Computed values

Crystal, Symmetry, System, Functional, Result, expt.
YSeH, P-6m2, +0.8% uniaxial strain along [11-20], r2SCAN meta-GGA, "energy relative to the unstrained cell 0.498 meV/atom; uniaxial stress, positive in tension 1.264 GPa", -
TiRuAgGa, I-4m2, -, RPBE, density of states within about 0.2 eV of the Fermi level 0.650 states/eV per atom; mean Fermi velocity 3.558 10⁵ m/s, -
cubic rhenium(VI) oxide, -, [110] axis strained uniaxially by -1.5%, DFT (PBEsol), resistivity at 300 K 4.8 μΩ cm, unstrained ReO3 (Pm-3m): resistivity = 9.2 μΩ cm (295 K)
ordered Al0.5In0.5P, P-4m2, -, PET-OMat-S (machine-learned potential), energy of mixing from InP and AlP in the F-43m structure 10.59 meV/atom, -
TiVC2, P4/mmm, in the unit cell of TiNbC2, DFT (PBEsol), mean distance to the nearest neighbour 2.182 Å; mean distance from the V site to its 6 nearest neighbours 2.189 Å, -
ZrInN2, P4/mmm, "m/n superlattice, m = 1, n = 1", DFT (PBE), density of states within about 0.4 eV of the Fermi level 0.287 states/eV per atom, -
wurtzite gallium mononitride, P63mc, -, GW (G0W0 from PBE), calculated band gap 3.12 eV, band gap = 3.4 eV (bulk)
zinc-blende ZnS, F-43m, -, DFT-LDA, bulk modulus 87 GPa, "bulk modulus = 76.9 GPa (zincblende, experimental value quoted from literature)"
AuGa2, Fm-3m, -, DFT (PBEsol), bulk modulus 89 GPa, -
IrRh, P4/mmm, -, PET-OMAD-S (machine-learned potential), shear modulus (Hill average) 216.7 GPa; Young's modulus (Hill average) 534.6 GPa; highest zone-centre vibration of the computed cell 223.2 cm⁻¹; energy of mixing from Ir and Rh in the Fm-3m structure -11.38 meV/atom; Poisson's ratio (Hill average) 0.234; longitudinal speed of sound in a polycrystal 5.917 km/s, -
3C-carborundum, F-43m, [001] axis strained uniaxially by +1%, Tersoff (force field), "energy relative to the unstrained cell 0.984 meV/atom; uniaxial stress, positive in tension 3.061 GPa", -
rorisite (CaFCl), -, -, r2SCAN meta-GGA, electron effective mass 0.65 m_e, -
TiNb2Ru3, P4/mmm, -, DFT (PBEsol), calculated band gap 0.00 eV, -
chalcopyrite-type zinc tin diphosphide, -, -, PET-OMAD-S (machine-learned potential), elastic constant C44 48.07 GPa; Poisson's ratio (Hill average) 0.281; longitudinal speed of sound in a polycrystal 5.073 km/s; transverse speed of sound in a polycrystal 2.800 km/s; elastic Debye temperature 330.1 K, Debye temperature = 352 K (chalcopyrite)
NiAs-type nickel monoantimonide, -, -, DFT (PBEsol), elastic constant C13 90.92 GPa; elastic constant C33 199.9 GPa; elastic constant C44 69.84 GPa; Drude plasma energy (mean over directions) 6.343 eV; Drude plasma energy (in the basal plane) 6.512 eV; Drude plasma energy (along c) 5.993 eV, -
cubic antiperovskite Ca3NSb, -, -, DFT-LDA, lowest optical phonon at the zone centre (negative if imaginary) 116.4 cm⁻¹, -